We ran HSE06 on Ga<sub>2</sub>GeO<sub>5</sub> (C2/c) and found that its calculated electronic band gap is 4.46 eV.

When K4BeP2 (R-3m) is calculated with DD-r2SCANH, the calculated electronic band gap is 2.73 eV.

In experiments on BaCu13 (Fm-3c), the band gap is 0 eV (a metal, no gap). When BaCu13 (Fm-3c) is calculated with r2SCAN, the calculated electronic band gap is 0.00 eV.

Measurements on InN (F-43m) find a band gap of 0.61 eV (zincblende, direct). When indium mononitride (InN) (F-43m) is calculated with r2SCAN+rVV10, the calculated electronic band gap is 0.00 eV.

We ran r2SCAN+rVV10 on NiAs-type IrSb and found that its calculated electronic band gap is 0.00 eV.

We ran r2SCAN+rVV10 on LiSrGaN<sub>2</sub> (P2/m) and found that its calculated electronic band gap is 1.42 eV.

We ran GW (G0W0 from r2SCAN) on Na<sub>2</sub>Sr<sub>2</sub>Ti<sub>4</sub>VSi<sub>2</sub>O<sub>16</sub>(PO<sub>4</sub>) (Pc) and found that its calculated electronic band gap is 5.52 eV.

When CaB<sub>3</sub>C<sub>4</sub>N (Pmm2) is calculated with HSE06, the calculated electronic band gap is 1.63 eV.

When Li<sub>2</sub>NiP<sub>2</sub> (Cmcm) is calculated with HSE06, the calculated electronic band gap is 1.11 eV.

Experiment gives CdSb2O6 (P-31m) a band gap of 3.48 eV (powder, diffuse reflectance). When CdSb<sub>2</sub>O<sub>6</sub> (P-31m) is calculated with G0W0 with spin-orbit coupling, the calculated electronic band gap is 4.10 eV.

When sodium phosphanide (NaPH<sub>2</sub>) (Imm2) is calculated with r2SCAN, the calculated electronic band gap is 2.19 eV.

We ran r2SCAN+D4 on Cd<sub>2</sub>SeCl<sub>2</sub> (P-3m1) and found that its calculated electronic band gap is 1.70 eV.

When beta-KTe (P63/mmc) is calculated with HSE06, the calculated electronic band gap is 1.45 eV.

We ran r2SCAN on Mg<sub>2</sub>CoH<sub>6</sub> (Fm-3m) and found that its calculated electronic band gap is 0.00 eV.

We ran DD-r2SCANH with spin-orbit coupling on RaBiO<sub>2</sub>Br (C2/m) and found that its calculated electronic band gap is 5.29 eV.

We ran r2SCAN on Ba2NdBiO6 (C2/m) (remark: 4f levels left out) and found that its calculated electronic band gap is 2.55 eV.

In the lab, V2O5 (Pmmn) shows an optical gap of 2.31 eV (powder, diffuse reflectance). When V2O5 (Pnma) is calculated with HSE06, the calculated electronic band gap is 3.56 eV.

We ran r2SCAN on CoAlV<sub>2</sub>O<sub>8</sub> (C2/m) (no spin) and found that its calculated electronic band gap is 0.68 eV.

We ran HSE06 on CsPb<sub>2</sub>S<sub>2</sub>F (Cm) and found that its calculated electronic band gap is 1.93 eV.

When CsBaP (P4/nmm) is calculated with HSE06, the calculated electronic band gap is 1.75 eV.

We ran r2SCAN on Li<sub>2</sub>B<sub>2</sub>Se<sub>5</sub> (C2/c) and found that its calculated electronic band gap is 1.96 eV.

When Rb<sub>2</sub>NaAs (P6<sub>3</sub>/mmc) is calculated with HSE06, the calculated electronic band gap is 0.70 eV.

When TeO2 (α, P41212) is measured, the optical gap is 3.75 eV. We ran G0W0 with spin-orbit coupling on tellurium(IV) oxide (TeO<sub>2</sub>) (Pnma) and found that its calculated electronic band gap is 4.41 eV.

We ran HSE06 on NaLi<sub>4</sub>InO<sub>4</sub> (C2/m) and found that its calculated electronic band gap is 4.78 eV.

When Mo<sub>2</sub>B<sub>2</sub>TeSe<sub>5</sub> (P3m1) is calculated with HSE06, the calculated electronic band gap is 1.07 eV.

We ran r2SCAN+rVV10 on SrIrSi (P4/nmm) and found that its calculated electronic band gap is 0.00 eV.

When Hf<sub>2</sub>Ta<sub>5</sub>In (P4/mmm) is calculated with r2SCAN, the calculated electronic band gap is 0.00 eV.

As measured, HfS2 (1T octahedral layered, P-3m1) has a band gap of 1.96 eV. When hafnium(IV) sulfide (HfS<sub>2</sub>) (Pnma) is calculated with r2SCAN+rVV10, the calculated electronic band gap is 0.84 eV.

When LuYCBr2 (P3m1) is calculated with HSE06+D3, the calculated electronic band gap is 1.53 eV.

We ran HSE06 on Ba<sub>3</sub>Hf<sub>2</sub>SbO<sub>9</sub> (P3m1) and found that its calculated electronic band gap is 3.21 eV.

When Cs<sub>2</sub>NaPtH<sub>5</sub> (P4/mmm) is calculated with HSE06, the calculated electronic band gap is 2.56 eV.

When CuCd<sub>2</sub>GaTe<sub>4</sub> (I-42m) is calculated with r2SCAN+rVV10, the calculated electronic band gap is 0.79 eV.